Simulation summary

Formula, Symmetry, System, Functional, Remark, Result, experiment
FeGa2Ir3, P4/mmm, -, SevenNet-0 (machine-learned potential), -, lowest optical phonon at the zone centre (negative if imaginary) 59.02 cm⁻¹, -
MoPtSe6Zr, P3m1, -, MGGAC, -, density of states within about 0.2 eV of the Fermi level 0.213 states/eV per atom, -
Cs2GaH4F, P4/mmm, on the lattice of Cs2AlH4F, HSE06+BSE, -, median energy of the optical transitions 6.458 eV, -
Hg2MgSe4Zn, Fmm2, -, LDA, -, calculated band gap 0.36 eV, -
Cu4Sb5Y2, I4/mmm, -, PET-OMAD-S (machine-learned potential), -, shear modulus (Hill average) 24.24 GPa; Young's modulus (Hill average) 65.98 GPa; elastic constant C11 126.3 GPa; elastic constant C12 55.00 GPa; elastic constant C13 64.18 GPa; elastic constant C33 95.73 GPa, -
O8SnTa2Ti, P2/m, at p = 7.5 GPa, r²SCAN, -, lattice constant a 4.743 Å; lattice constant b 3.041 Å; lattice constant c 9.435 Å; density 8.012 g/cm³; mean distance to the nearest neighbour 1.985 Å; mean distance from the Sn site to its 6 nearest neighbours 2.043 Å, -
C8Nb3Si5, P3m1, -1.2% [1-100] uniaxial strain, SevenNet-0 (machine-learned potential), -, "energy relative to the unstrained cell 1.148 meV/atom; uniaxial stress, positive in tension -2.578 GPa", -
TiSn3S2Se4Te2, P3m1, -, LDA, doubtful: it includes the strain energy of another functional's geometry, formation energy -0.26 eV per atom, -
FePt2Zn, P4/mmm, -, r²SCAN, -, magnetic moment 0.92 μB per atom, -
Al2GaZr, P4/mmm, -, RPA@r2SCAN, -, formation energy -0.50 eV per atom, -
CoFe2Pt3, P2/m, -, r2SCAN+rVV10, -, density of states within about 0.2 eV of the Fermi level 0.614 states/eV per atom; spin polarisation near the Fermi level -57.57 %; largest spin moment on one atom 3.294 μB, -
Cd2N3Ta, C2/m, +1.6% [100] uniaxial strain, M05, -, calculated band gap 2.77 eV, -
Ag3AuCd2O8, P-1, -3.6% (010) biaxial strain, PET-OMAD-S (machine-learned potential), -, volume 11.9 Å³ per atom, -
Ag3As2La, P-3m1, -, HSE, -, calculated smallest direct gap 0.444 eV; median energy of the optical transitions 2.436 eV, -
CsK2O2Rh, I4/mmm, -, GGA-PBEsol, -, calculated band gap 0.84 eV, -
Br3Fe2N3P2, P1, -, r²SCAN, doubtful: it includes the strain energy of another functional's geometry, formation energy -0.16 eV per atom, -
Ga2In2P3Sb, Cm, +1.5% (010) biaxial strain, MACE-MPA-0 (machine-learned potential), -, volume 26.4 Å³ per atom, -
cadmium monosulfide, R3m, -, r2SCAN+SOC, -, calculated band gap 1.58 eV, "CdS (wurtzite, zincblende): band gap 2.42 eV (300 K, direct)"
IrGe, F-43m, -, HSE, -, formation energy 0.16 eV per atom, IrGe (Pnma): formation enthalpy -66.2 kJ/mol (by direct synthesis calorimetry)
defect chalcopyrite HgGa2Se4, I-4, +1% uniaxial strain along [001], GGA-PBEsol, -, volume 25.5 Å³ per atom, -
CCd3Hf9N2, P-3m1, -, r²SCAN, -, formation energy -0.68 eV per atom, -
Sb3S4, R-3m, -, mBEEF, -, density of states within about 0.2 eV of the Fermi level 0.374 states/eV per atom, -
AlC2Nb4Ru, P-6m2, -, MS1, -, density of states within about 0.2 eV of the Fermi level 0.455 states/eV per atom, -
CGaSc2Y, P4/mmm, -, HSE, -, formation energy -0.74 eV per atom, -